Calculated properties

Compound, Symmetry, Case, Method, Cell volume per atom [Å3/atom], lab value
cadmium thiochromite thiospinel, -, -, MACE-MPA-0 (machine-learned potential), 19.6, volume 19.05 Å³/atom (diffraction)
TaNbN2, Amm2, +0.5% uniaxial strain along [100], MACE-MPA-0 (machine-learned potential), 10.9, -
HfVN2, P4/mmm, no spin, DFT-PBEsol, 10.1, -
ordered InP0.5As0.5, P-4m2, -1.2% isotropic strain within the (001) plane, DFT-PBEsol, 26.5, -
half-Heusler lithium zinc arsenide, F-43m, -, DFT-PBEsol, 17.0, -
SnZnO2, Cm, -, SevenNet-0+D3(BJ) (machine-learned potential), 16.1, -
CuFeP, P-62m, -, DFT-PBE, 12.0, -
GaBPSb, R3m, -, DFT-PBEsol, 17.8, -
ZrSSe, P-6m2, -, PBE+D3(BJ), 22.8, -
In2Ga5As7, Cm, "Cm-ordered, unlike-pair fraction 48%", PET-MAD-S 1.6 (machine-learned potential), 24.3, -
Mg3Zn3SSe5, Cm, -, PET-OMAD-S (machine-learned potential), 23.6, -
MoPdGe, P-62m, +1.5% isotropic strain within the (10-10) plane, DFT-PBE, 15.7, -
LaIn2BO6, R32, -, MACE-MPA-0 (machine-learned potential), 13.1, -
Pb2ZrNbO6, P4mm, -, DFT-PBEsol, 14.0, -
TaMo2, I4/mmm, -, DFT-PBE, 16.5, -
ordered Sn0.625Ge0.375O, Cm, -, DFT (LDA), 15.5, -
GaInO3, R3c, -, DFT-PBEsol, 11.1, GaInO3 (P63/mmc): volume 11.42 Å³/atom (diffraction)
TaNb2WC2, P3m1, "P3m1-ordered, unlike-pair fraction 30%", DFT-PBE, 13.7, -
NaGe3P3, Pmc21, -, DFT (LDA), 21.4, "volume 22.51 Å³/atom (93 K, diffraction)"
hcp Pt, P63/mmc, -, DFT-PBEsol, 15.1, Pt (Fm-3m): volume 15.09 Å³/atom (diffraction)
ordered Ba2Hf1.5Zr0.5O5S, P4mm, -1% isotropic strain within the (001) plane, DFT-PBE, 16.4, -
Ta3TiC4, Cmmm, -, DFT-r2SCAN, 10.9, -
GeSc2SeTe3, Imm2, 1 GPa, PET-OMAD-S (machine-learned potential), 26.4, -
MgBr2 (magnesium dibromide), P42/mnm, -, DFT-r2SCAN, 26.8, -